Calculated properties

| compound | space group | system | measured | functional | remark | result |
|---|---|---|---|---|---|---|
| dicalcium stannate | #55 | -0.5% uniaxial strain parallel to [001] | unstrained Ca2SnO4 (Pbam): volume = 13.02 Å³/atom (diffraction) | rigid-ion Morse (force field) | - | mean atomic volume 13.1 Å³/atom |
| HgZn3S2Te2 | P3m1 | - | - | PET-MAD-S 1.6 (machine-learned potential) | without LO-TO splitting | highest Γ-point phonon frequency 317 1/cm |